{"formula": "ZrGeO4", "sg": "P-4m2", "xc": "r²SCAN", "density ρ [g/cm^3]": 5.910, "nearest-neighbor distance averaged over all atoms [angstrom]": 1.944, "a-axis lattice constant [angstrom]": 3.432, "lattice constant c [angstrom]": 5.436, "⟨d⟩ from the Ge site to its 4 NNs [angstrom]": 1.908}
{"formula": "ZnGeN2", "sg": "R-3m", "case": "+0.5% biaxial strain in the (10-10) plane", "xc": "r²SCAN", "effective mass of electrons [m_e]": 0.35}
{"formula": "IrCu", "sg": "P4/mmm", "xc": "WC", "mean density of states in a window of roughly ±0.2 eV centred on EF [states/eV per atom]": 1.483, "mean carrier speed at the Fermi energy [10⁵ m/s]": 3.526}
{"formula": "GaAl2PAs2", "sg": "P3m1", "case": "-0.5% uniaxial strain along [0001]", "xc": "PBE", "strain energy per atom [meV atom⁻¹]": 0.230, "stress along the uniaxial loading direction (positive for tension) [GPa]": -0.642}
{"formula": "Ti2TaAl3", "sg": "Pmmm", "case": "+1% biaxial strain in the (100) plane", "xc": "SevenNet-0 (machine-learned potential)", "volume per atom [A^3/atom]": 17}
{"formula": "B1 MgTe", "xc": "PW91", "remark": "doubtful: the gap is so narrow that the bands may be inverted", "effective mass of electrons [m_e]": 0.20}
{"formula": "gamma-CuBr", "sg": "F-43m", "case": "+1.6% uniaxial strain along [110]", "xc": "GFN1-xTB (tight binding)", "strain energy per atom [meV atom⁻¹]": 0.669, "stress along the uniaxial loading direction (positive for tension) [GPa]": 0.538}
{"formula": "CuInO3", "sg": "R3m", "case": "-0.8% uniaxial strain along [0001]", "xc": "SevenNet-l3i5 (machine-learned potential)", "strain energy per atom [meV atom⁻¹]": 0.381, "stress along the uniaxial loading direction (positive for tension) [GPa]": -1.303}
{"formula": "TiVO4", "sg": "I-4m2", "case": "started as Imm2", "xc": "LDA", "remark": "doubtful: it includes the strain energy of another functional's geometry", "relative energy vs. the P-421m polymorph [meV atom⁻¹]": 26.26}
{"formula": "Ag2CO3", "sg": "P21/m", "case": "-1.6% uniaxial strain along [010]", "xc": "PBEsol", "strain energy per atom [meV atom⁻¹]": 0.983, "stress along the uniaxial loading direction (positive for tension) [GPa]": -1.510}
{"formula": "Sn2HfSiO8", "sg": "Cmm2", "xc": "PBEsol", "direction-averaged hole mass mh (harmonic mean) [m_e]": 1.652}
{"formula": "Hf2GeSiO8", "sg": "I-4", "case": "-1% biaxial strain in the (100) plane", "xc": "MACE-MPA-0 (machine-learned potential)", "strain energy per atom [meV atom⁻¹]": 2.485, "mean in-plane stress (negative in compression) [GPa]": -3.971}
{"formula": "Sn2PbSi", "sg": "P3m1", "xc": "PBE", "lowest Γ-point phonon frequency excluding acoustic modes (imaginary reported as negative) [cm⁻¹]": 23.17}
{"formula": "D03 Fe3Ge", "xc": "RPBE", "remark": "doubtful", "mean density of states in a window of roughly ±0.2 eV centred on EF [states/eV per atom]": 0.865}
{"formula": "Fe5B2Si", "sg": "I4/mcm", "case": "+1.5% uniaxial strain along [001], other dimensions held", "xc": "AM05", "total magnetic moment per atom [μ_B/atom]": 1.1, "experiment": "unstrained Fe5B2Si (tetragonal Cr5B3-type, I4/mcm): saturation moment per atom 1.169 μB (powder, 10 K, M(H) magnetisation)"}
{"formula": "Si4C3Ge", "sg": "P6_3mc", "case": "-4.5% uniaxial strain along [0001]", "xc": "HSE06", "calculated bandgap [eV]": 0.3}
{"formula": "LuZrPtAu3", "sg": "Cm", "case": "at 16 GPa", "xc": "PBE+rVV10L", "electronic density of states at the Fermi level N(EF) [states/eV per atom]": 0.342}
{"formula": "1T-TiSe2", "xc": "LDA", "ρ0λ within the basal plane [10⁻¹⁶ Ω m²]": 25.79, "ρλ along the c-axis [10⁻¹⁶ Ω m²]": 44.80}
{"formula": "Ce2BaSnO6", "sg": "R3", "xc": "PBE", "calculated direct gap Eg,dir [eV]": 1.422}
{"formula": "MgO", "case": "two-dimensional structure", "xc": "PBEsol", "nearest-neighbor distance averaged over all atoms [angstrom]": 1.986, "out-of-plane distance between the outermost atoms [angstrom]": 0.000, "a-axis lattice constant [angstrom]": 2.808, "⟨d⟩ from the Mg site to its 4 NNs [angstrom]": 1.986}
{"formula": "NbWMo2Ge8", "sg": "Pmmm", "case": "+1% uniaxial strain along [100]", "xc": "r²SCAN", "mean density of states in a window of roughly ±0.4 eV centred on EF [states/eV per atom]": 0.258}
{"formula": "GaAlAsSb", "sg": "P3m1", "xc": "GW (G₀W₀@PBE)", "calculated direct gap Eg,dir [eV]": 0.773}
{"formula": "Hf2ZrTiO8", "sg": "P-42m", "case": "-2.4% biaxial strain in the (001) plane", "xc": "r²SCAN", "a-axis lattice constant [angstrom]": 4.918, "lattice constant c [angstrom]": 5.166, "density ρ [g/cm^3]": 8.293, "nearest-neighbor distance averaged over all atoms [angstrom]": 1.969, "min. Zr–1NN distance [angstrom]": 2.163, "maximum distance from Zr to its first-shell neighbors [angstrom]": 2.203}
{"formula": "NaBiTe2", "sg": "I4_1/amd", "xc": "PBE", "remark": "doubtful: it includes the strain energy of another functional's geometry", "E_form [eV per atom]": -0.5}
{"formula": "TaNb2B2", "sg": "P4/mbm", "xc": "LDA", "mean density of states in a window of roughly ±0.2 eV centred on EF [states/eV per atom]": 0.275}
{"formula": "MgZnO2", "sg": "Cm", "xc": "vdW-DF-cx", "calculated direct gap Eg,dir [eV]": 2.020, "experiment": "MgZnO2 (alloy, P63mc): band gap 4.5 eV (film)"}
{"formula": "LuScSi2O7", "sg": "C2", "xc": "HSE06", "remark": "doubtful", "calculated bandgap [eV]": 5.1}
{"formula": "Co3Fe2O6", "sg": "Pnnm", "xc": "PBE+U", "volume per atom [A^3/atom]": 12}
{"formula": "CaHfTa2O8", "sg": "P2", "xc": "MACE-MPA-0 (machine-learned potential)", "volume per atom [A^3/atom]": 13}
{"formula": "SrYGaO4", "sg": "I4mm", "xc": "PBE", "E_form [eV per atom]": -2.7}
{"formula": "ScGaAl2N4", "sg": "P3m1", "case": "+1.5% biaxial strain in the (0001) plane", "xc": "PBEsol", "volume per atom [A^3/atom]": 12}
{"formula": "Pt3Ni3Sn2", "sg": "P-4m2", "case": "-1.6% uniaxial strain along [110]", "xc": "PBEsol", "strain energy per atom [meV atom⁻¹]": 2.958, "stress along the uniaxial loading direction (positive for tension) [GPa]": -4.059}